DFT results

| compound | symmetry | system | method | remark | result | expt. |
|---|---|---|---|---|---|---|
| Au2Pb | Fd-3m | -2% biaxial strain in the (001) plane | DFT (PBEsol) | - | lowest Γ-point phonon frequency excluding acoustic modes (imaginary reported as negative) -29.57 cm⁻¹ | - |
| YAlO3 | P6_3/mmc | on the lattice of InAlO3 | DFT (PBE) | - | effective mass of electrons 0.43 m₀ | - |
| Mo | Fm-3m | - | EAM (force field) | - | average volume per atom 17.5 Å³/atom | Mo (Im-3m): volume = 15.57 Å³/atom (diffraction) |
| ordered W0.5Mo0.5N | Pmm2 | - | DFT (PBEsol) | without LO-TO splitting | ω_max(Γ) 583 cm⁻¹ | - |
| CrS2 | Fd-3m | spins alternating (001) planes | DFT (PBEsol) | - | total magnetic moment per atom 0.00 μB per atom | - |
| hcp Ru | P6_3/mmc | -3.6% biaxial strain in the (11-20) plane | DFT (r2SCAN) | - | average DOS within approximately ±0.2 eV of the Fermi level 0.738 states/eV per atom; avg. Fermi velocity vF 6.953 10⁵ m/s; E(ε) − E(0) 85.24 meV atom⁻¹; mean biaxial stress (tension positive) -28.36 GPa | - |
| CaCdAsI | Pmm2 | - | DFT (PBEsol) | - | effective mass of electrons 0.21 m₀ | - |
| GaBP2 | P-4m2 | - | DFT (PBEsol) | - | average volume per atom 15.5 Å³/atom | - |
| TaW2MoS8 | Pmm2 | - | DFT (LDA) | - | average DOS within approximately ±0.4 eV of the Fermi level 0.215 states/eV per atom | - |
| HfScN2 | P4/nmm | - | DFT (PBE) | - | average volume per atom 11.6 Å³/atom | - |
| NbRu | P4/mmm | - | rSCAN | - | average DOS within approximately ±0.2 eV of the Fermi level 1.140 states/eV per atom; avg. Fermi velocity vF 4.741 10⁵ m/s | - |
| GeSiN2O | P1 | P1 order with 71% unlike pairs | DFT (PBE) | doubtful: it includes the strain energy of another functional's geometry | E − E(Cm ordering) -2.263 meV atom⁻¹ | - |
| PbCdS2 | Cm | - | rev-vdW-DF2 | - | calculated energy band gap 0.00 eV | - |
| IrBiS | Pmn2_1 | - | DFT (LDA) | - | E_f -0.31 eV/atom | - |
| ordered Cd0.5Zn0.5O | P3m1 | -0.75% biaxial strain in the (0001) plane | DFT (PBE) | - | strain along the (0001) plane normal 0.610 % | - |
| PbAs2S2Te2 | R-3m | - | PBE+rVV10L | - | average volume per atom 25.9 Å³/atom | - |